Bi2Se3 (space group P31c) | MACE-MPA-0+D3(BJ) (machine-learned potential) | volume 28.6 Å^3/atom; vs measured: Bi2Se3 (R-3m): volume = 28.38 Å³/atom (diffraction)
Mo₂VC₂ (space group R-3m) | DFT-PBEsol | volume 10.8 Å^3/atom
Hg₃MgSe₂Te₂ (space group Cmm2) | DFT-r2SCAN | volume 31.8 Å^3/atom
ZnSiO₃ (space group Ibam) | PET-OMat-S (machine-learned potential) (remark: doubtful: a label or description may not fit the structure that was computed) | volume 14.4 Å^3/atom; vs measured: ZnSiO3 (C2/c): volume = 11.05 Å³/atom (diffraction)
Hg2Zn2SSe3 (space group R3m) | Stillinger-Weber (force field) | volume 24.5 Å^3/atom
Ba2SnGeO6 (space group P4/mmm), -1.2% biaxial strain in the (001) plane | MACE-MPA-0 (machine-learned potential) | volume 13.4 Å^3/atom
C₂HgN₂ (space group I-42d) | MACE-MPA-0+D3(BJ) (machine-learned potential) (remark: doubtful: it relaxed to a cell whose proportions differ from the given one's by over 8%) | volume 21.5 Å^3/atom; vs measured: volume = 20.64 Å³/atom (diffraction)
ZnCu₂GeSTe₃ (space group Cm), biaxially strained by -2.4% in the (001) plane | MACE-MPA-0 (machine-learned potential) | volume 25.3 Å^3/atom
B₅AlP₅As (space group P3m1), -1.5% uniaxial deformation along [11-20] | DFT-PBEsol | volume 13.0 Å^3/atom
Ca2OF2 (space group P-3m1) | DFT (LDA) | volume 12.8 Å^3/atom
Bi₂Sc₄La₂S (space group Cm) | DFT-PBEsol | volume 26.0 Å^3/atom
WCrNi6 (space group Pmm2), -2% uniaxial strain along [010] | SevenNet-0 (machine-learned potential) | volume 11.4 Å^3/atom
GaBr₂I (space group C2/m), at 6 gigapascals | rev-vdW-DF2 | volume 27.9 Å^3/atom
fluorite TiO₂ | DFT-PBEsol | volume 9.1 Å^3/atom; vs measured: TiO2 (P42/mnm): volume = 10.41 Å³/atom (diffraction)
TaZrSe₂Te₂ (space group P-3m1), at 1.5 gigapascals | r²SCAN+rVV10+SOC | volume 25.2 Å^3/atom
NiCoTa (space group Cmcm) | DFT-r2SCAN | volume 12.7 Å^3/atom